Task: estimate the DFT-PBE result for rock salt VN.
Answer: elastic tensor component C44 129.7 GPa, ν_VRH 0.280, polycrystalline longitudinal sound velocity 9.292 km/s, aggregate shear-wave velocity VS 5.134 km/s and θD from elastic constants 826.7 K
When it is measured, the Debye temperature is 420 K (calorimetric). When VN (Fm-3m) is measured, the C44 is 133 GPa (film, line-focus acoustic microscopy) and the Poisson's ratio is 0.256 (film, VRH average of measured elastic constants).

Q: What does TPSS give for CsCl-type VMn (+1.8% [001]/[110] shear strain)?
A: The mean Fermi speed is 5.510 10⁵ m/s, the E_strained − E_unstrained is 1.304 meV/atom and the shear component of the stress tensor is 1.951 GPa.

Task: estimate the DFT-PBEsol result for tetragonal perovskite BaTiO3 (remark: without LO-TO splitting).
Answer: ω_max(Γ) 518 1/cm
Experiment gives BaTiO3 (P4mm) a highest zone-centre phonon of 520 cm⁻¹ (tetragonal perovskite, powder, 300 K, Raman spectroscopy).

Task: estimate the DFT-PBEsol result for Ca2MnCuO6 (space group P4/mmm).
Answer: ρ_calc 4.693 g/cm^3, average nearest-neighbor distance ⟨dNN⟩ 2.001 Å, cell length a 5.285 Å, lattice parameter c 3.732 Å and average Cu-site bond length (6 nearest neighbors) 1.897 Å

Task: estimate the DFT-PBE result for SiO2 (space group I41/amd) (P = 8 GPa) (remark: doubtful: it includes the strain energy of another functional's geometry).
Answer: enthalpy relative to the Ibam phase -345.6 meV/atom

Q: What does HSE06@PBE give for GeO2 (space group I-4m2)?
A: The computed minimum vertical band gap is 5.397 eV.
As measured, GeO2 (rutile, P42/mnm) has an optical gap of 5.35 eV (direct-allowed transition).

Q: What does DFT-PBEsol give for GaVS4 (space group Cmmm) (P = 10 GPa)?
A: The relative volume variation is -8.671 %.

Task: estimate the rev-vdW-DF2 result for W2Se3S (space group Cm).
Answer: heat of formation -0.65 eV atom⁻¹

Q: What does DFT-PBE give for hcp Rb (space group P63/mmc)?
A: The density of electronic states g(E) within roughly 0.2 eV on either side of the Fermi level is 0.893 states/eV per atom, the mean Fermi speed is 7.128 10⁵ m/s and the relative total energy (I41/amd phase taken as zero) is -55.13 meV/atom.

Q: What does DFT-PBE give for WAs (space group P63mc)?
A: The V/N is 17.5 Å³/atom.

Q: What does SevenNet-l3i5 (machine-learned potential) give for Ta2W3C2N3 (space group Pm) (remark: without LO-TO splitting)?
A: The ω_max(Γ) is 645 1/cm.

Q: What does DFT-PBEsol give for Pb8S3Se5 (space group Pm) ((001)-plane biaxial strain: -1.6%) (remark: doubtful: the gap is so narrow that the bands may be inverted)?
A: The hole conductivity effective mass (directional harmonic mean) is 0.130 mₑ.

Task: estimate the DFT-PBEsol result for CoNi (space group Pm-3m) (remark: doubtful: the cell is unstable against strain in DFT).
Answer: elastic tensor component C11 138.4 GPa, elastic tensor component C12 267.7 GPa and elastic tensor component C44 157.5 GPa

Task: estimate the MACE-MPA-0 (machine-learned potential) result for LaFeO3 (space group R-3c) (R-3c before relaxation).
Answer: V/N 12.5 Å³/atom
When LaFeO3 (Pnma) is measured, the volume is 12.11 Å³/atom (diffraction).

Q: What does DFT-PBEsol give for HfZrO4 (space group Pmmn) ((001)-plane biaxial strain: +1%)?
A: The cell length a is 3.605 Å, the unit cell dimension b is 3.605 Å, the lattice parameter c is 10.27 Å, the ρ_calc is 8.307 g/cm^3, the average nearest-neighbor distance ⟨dNN⟩ is 2.076 Å and the d_min(Zr–first shell) is 2.081 Å.

Task: estimate the GFN1-xTB (tight binding) result for AuAg7 (space group Pmm2).
Answer: V/N 19.0 Å³/atom